Computed values

HSE06 predicts that SnPb$_{5}$S$_{4}$Se$_{2}$ (Pm) has a theoretical max. energy gap near E$_{F}$ of 0.691 eV and a theoretical energy of the lowest unoccupied state relative to the highest occupied state of 0.691 eV.

DD-RSH-CAM predicts that Cu2Al2SSe3 (C2) has a theoretical max. energy gap near E$_{F}$ of 3.135 eV and a theoretical energy of the lowest unoccupied state relative to the highest occupied state of 3.135 eV.

PBEsol gives a V$_{\mathrm{O}}^{0}$ center (next to 1 Al and 2 Ta) in Ta$_{2}$AlScO$_{8}$ (P2/m) (24-atom simulation cell) a theoretical max. energy gap near E$_{F}$ of 2.056 eV and a theoretical energy of the lowest unoccupied state relative to the highest occupied state of 0.111 eV.

evGW0@r2SCAN gives ordered In$_{0.75}$Al$_{0.25}$Sb (Pm) a theoretical max. energy gap near E$_{F}$ of 0.649 eV and a theoretical energy of the lowest unoccupied state relative to the highest occupied state of 0.649 eV.

r2SCAN+D3(BJ) predicts that ZnBr$_{2}$ (zinc bromide) (P4$_{2}$/nmc) has a theoretical max. energy gap near E$_{F}$ of 3.571 eV and a theoretical energy of the lowest unoccupied state relative to the highest occupied state of 3.571 eV.

r2SCAN gives substitutional vanadium on the Mo site (site 1 of 2) in MoSrN$_{3}$ (P1) (sublattice concentration 1/6) a theoretical max. energy gap near E$_{F}$ of 0.583 eV and a theoretical energy of the lowest unoccupied state relative to the highest occupied state of 0.583 eV.

HSE06 predicts that Ca2CrTaO6 (C2/m) (remark: not the ground state) has a theoretical max. energy gap near E$_{F}$ of 3.845 eV, a theoretical energy of the lowest unoccupied state relative to the highest occupied state of 3.845 eV and a largest atomic spin magnetic moment of 2.566 Bohr magnetons.

r2SCAN predicts that Mg3CdZn2Te6 (P1) has a theoretical max. energy gap near E$_{F}$ of 1.973 eV and a theoretical energy of the lowest unoccupied state relative to the highest occupied state of 1.973 eV.

HISS predicts that a Br$_{\mathrm{P}}$ center in zincblende aluminum phosphide (12.5% Br substitution) has a theoretical max. energy gap near E$_{F}$ of 1.519 eV and a theoretical energy of the lowest unoccupied state relative to the highest occupied state of 1.519 eV. In the lab, undoped AlP (F-43m) shows a band gap of 2.45 eV (300 K, indirect).

PBEsol predicts that TlLiNa$_{2}$Cl$_{6}$ (R3) has a theoretical max. energy gap near E$_{F}$ of 3.485 eV and a theoretical energy of the lowest unoccupied state relative to the highest occupied state of 2.635 eV.

optB88-vdW gives delta′-strontium metasilicate a theoretical max. energy gap near E$_{F}$ of 4.823 eV and a theoretical energy of the lowest unoccupied state relative to the highest occupied state of 4.823 eV.

HSE06 predicts that a Si$_{\mathrm{B}}$ center (site 2 of 2) in β-mercury tetraborate (sublattice concentration 1/16) has a theoretical max. energy gap near E$_{F}$ of 4.024 eV and a theoretical energy of the lowest unoccupied state relative to the highest occupied state of 0.000 eV.

r2SCAN gives IrSr$_{3}$O$_{6}$ (P2$_{1}$/c) (remark: not the ground state) a theoretical max. energy gap near E$_{F}$ of 0.524 eV and a theoretical energy of the lowest unoccupied state relative to the highest occupied state of 0.524 eV.

r2SCAN+D3(BJ)-ATM predicts that a Sn$_{\mathrm{Bi}}$ center (site 2 of 2) in BaBiO$_{3}$ (barium bismuthate) (R3) (sublattice concentration 1/8) has a theoretical max. energy gap near E$_{F}$ of 1.187 eV and a theoretical energy of the lowest unoccupied state relative to the highest occupied state of 0.510 eV.

DD-PBE0 gives S substituting for O (next to 3 Ca and 3 Sr) in SrCa2O3 (P-3m1) (1 in 12) a theoretical max. energy gap near E$_{F}$ of 5.337 eV and a theoretical energy of the lowest unoccupied state relative to the highest occupied state of 5.337 eV.

HSE06 gives AgNCO (R-3) a theoretical max. energy gap near E$_{F}$ of 4.229 eV and a theoretical energy of the lowest unoccupied state relative to the highest occupied state of 4.229 eV.

HSE06 predicts that a Tl$_{\mathrm{i}}^{0}$ center in GaNiTlF$_{6}$ (P312) (27-atom simulation cell) has a theoretical max. energy gap near E$_{F}$ of 4.284 eV, a theoretical energy of the lowest unoccupied state relative to the highest occupied state of 0.000 eV, a net spin magnetisation per cell of 5 Bohr magnetons and a largest atomic spin magnetic moment of 1.760 Bohr magnetons.

HSE06 predicts that a Cd$_{\mathrm{Sb}}$ center in Ag$_{5}$SbS$_{4}$ (Cmc2$_{1}$) (sublattice concentration 1/4) has a theoretical max. energy gap near E$_{F}$ of 1.351 eV. Experiment gives undoped Ag5SbS4 (stephanite, Cmc21) a band gap of 1.62 eV (powder, diffuse reflectance spectroscopy).

OFR2 predicts that a P$_{\mathrm{S}}$ center in AlInCu$_{2}$SSe$_{3}$ (P1) (sublattice concentration 1/4) has a theoretical max. energy gap near E$_{F}$ of 0.524 eV and a theoretical energy of the lowest unoccupied state relative to the highest occupied state of 0.000 eV.

r2SCAN+D3(BJ) predicts that Hf$_{9}$SeS$_{17}$ (R3m) has a theoretical max. energy gap near E$_{F}$ of 1.357 eV and a theoretical energy of the lowest unoccupied state relative to the highest occupied state of 1.357 eV.

PBEsol gives a Na$_{\mathrm{Li}}$ center in a sheet of PdLi$_{2}$I$_{6}$ (sublattice concentration 1/8) a theoretical max. energy gap near E$_{F}$ of 0.787 eV and a theoretical energy of the lowest unoccupied state relative to the highest occupied state of 0.787 eV.

HSE06 gives a H$_{\mathrm{i}}^{0}$ center in PtNiLa$_{2}$O$_{6}$ (C2/m) (30-atom simulation cell) (remark: not the ground state) a theoretical max. energy gap near E$_{F}$ of 2.068 eV, a theoretical energy of the lowest unoccupied state relative to the highest occupied state of 2.068 eV, a net spin magnetisation per cell of 5 Bohr magnetons and a largest atomic spin magnetic moment of 1.709 Bohr magnetons.

HSE06 predicts that Ge substituting for As in In4AlP3As2 (Cm) (1 in 6) has a theoretical max. energy gap near E$_{F}$ of 0.988 eV and a theoretical energy of the lowest unoccupied state relative to the highest occupied state of 0.000 eV.

HSE12s gives Hg$_{3}$Cd$_{3}$SeTe$_{5}$ (P3m1) a theoretical max. energy gap near E$_{F}$ of 0.367 eV and a theoretical energy of the lowest unoccupied state relative to the highest occupied state of 0.367 eV.